Task: estimate the r²SCAN result for CoCl2·2H2O [C2/m].
Answer: calculated smallest direct gap 1.78 eV

Task: estimate the HSE06 result for ZnMgBaAs₂ [Cmme, no. 67].
Answer: calculated smallest direct gap 1.28 eV

Q: What does r²SCAN give for TcNb [Pm3̄m, no. 221]?
A: The enthalpy of formation is -0.42 eV/atom.

Q: What does PBEsol+U+V give for V₃Fe₅O₁₂ [C2, no. 5] (element: V)?
A: The average U value from linear response theory is 6.22 eV, the average metal–ligand intersite Hubbard V from linear response is 1.19 eV and the PBEsol+U+V d-orbital weight at the VBM is 46 %.

Task: estimate the PBE result for Tl3NiCl5 [I4/mcm].
Answer: density 5.23 g/cm3, energy relative to competing phases 51 meV atom⁻¹ and E_coh per atom 2.87 eV/atom

Q: What does r²SCAN give for Cu₂LiIO₆ [C2/m, no. 12]?
A: The calculated smallest direct gap is 1.34 eV.

Task: estimate the PET-OMat, by classical dynamics at 300 K result for FeU₄Si₃ [I4/mcm, no. 140] (temperature: 1600).
Answer: linear thermal expansion coefficient at 300 K from molecular dynamics with a universal interatomic potential 9.0 ×10⁻⁶ K⁻¹

Task: estimate the r²SCAN result for Mn₄YB₄ [P4₂/nmc, no. 137].
Answer: average volume per atom 10.7 Å³ per atom

Task: estimate the HSE06 result for SnBr₂ [C2/m, no. 12].
Answer: calculated bandgap 2.49 eV
Measurements on SnBr2 (Pnma) find a band gap of 3.5 eV (single crystal, 300 K, optical absorption).

Task: estimate the HSE06 result for Li₃N [Pm3̄m, no. 221].
Answer: calculated smallest direct gap 2.60 eV

Q: What does r²SCAN+rVV10 give for InCo₂LiS₄ [P3̄m1, no. 164]?
A: The average volume per atom is 18.4 Å³ per atom.

Q: What does HSE06 give for Cs₂SeBr₆ [Fm3̄m, no. 225]?
A: The calculated smallest direct gap is 2.76 eV.

Q: What does PBE give for Ba2P2O7 [C2/m]?
A: The enthalpy of formation is -2.69 eV/atom.

Q: What does r²SCAN give for NbGdN₂ [P6₃/mmc, no. 194]?
A: The average volume per atom is 12.4 Å³ per atom.

Task: estimate the r²SCAN+U result for CoBaK₂O₄ [I4̄2m, no. 121].
Answer: average volume per atom 18.2 Å³ per atom

Q: What does r²SCAN+rVV10 give for GaCuSiSe₄ [I4̄, no. 82]?
A: The calculated bandgap is 1.06 eV.

Q: What does r²SCAN give for PbSe2F10 [P-4m2]?
A: The calculated smallest direct gap is 5.07 eV.

Q: What does HSE06 give for Ba5Lu2Hf5O18 [P3]?
A: The calculated smallest direct gap is 5.53 eV, the density is 8.50 g/cm3 and the energy relative to competing phases is 49 meV atom⁻¹.

Q: What does DD-r²SCANH with spin-orbit coupling give for LiCsSO₄ [Pna2₁, no. 33]?
A: The calculated bandgap is 10.01 eV.

Q: What does r²SCAN give for T′-CuPr₂O₄?
A: The density is 6.95 g/cm3 and the energy relative to competing phases is -15 meV atom⁻¹.

Task: estimate the HSE06 result for Cd₂RaAs₂ [P3̄m1, no. 164].
Answer: average volume per atom 28.8 Å³ per atom

Task: estimate the r²SCAN result for CuAuI2 [Cmme].
Answer: calculated bandgap 1.69 eV

Task: estimate the r²SCAN result for Co₄LuB₄ [P4₂2₁2, no. 94] (remark: the magnetic order is undecided).
Answer: site magnetic moment (max.) 0.39 μB, spontaneous magnetization 0.00 T, absolute spin polarisation at the Fermi level 0.0 % and E(lowest non-FM order) − E(FM) -3 meV per magnetic atom

Q: What does rev-vdW-DF2 give for MgCl₂·2H₂O [C2/m, no. 12]?
A: The density is 1.93 g/cm3 and the energy relative to competing phases is -3 meV atom⁻¹.

Task: estimate the r²SCAN result for Li3SbS4 [I-43m].
Answer: density 2.79 g/cm3, energy relative to competing phases 156 meV atom⁻¹ and E_coh per atom 3.23 eV/atom

Q: What does r²SCAN give for NiLaSiN [P4/nmm, no. 129]?
A: The enthalpy of formation is -1.20 eV/atom.

Task: estimate the r²SCAN+rVV10 result for VCoOF₆ [P1, no. 1].
Answer: average volume per atom 12.8 Å³ per atom

Q: What does PBE give for PtCo₅ [P6̄2m, no. 189]?
A: The enthalpy of formation is -0.04 eV/atom.

Q: What does r²SCAN give for RhV2O5F [Pmn21] (remark: the magnetic order is undecided)?
A: The net spin moment is 0.22 Bohr magnetons per atom.

Q: What does r²SCAN give for Ag₅Mg₇La₆ [P6̄2m, no. 189]?
A: The enthalpy of formation is -0.23 eV/atom.

Task: estimate the HSE06 result for NaVTeO6 [P21].
Answer: calculated smallest direct gap 3.18 eV

Q: What does r²SCAN give for AgRbGe₂S₅ [P222₁, no. 17]?
A: The density is 3.78 g/cm3, the energy relative to competing phases is 40 meV atom⁻¹ and the E_coh per atom is 3.49 eV/atom.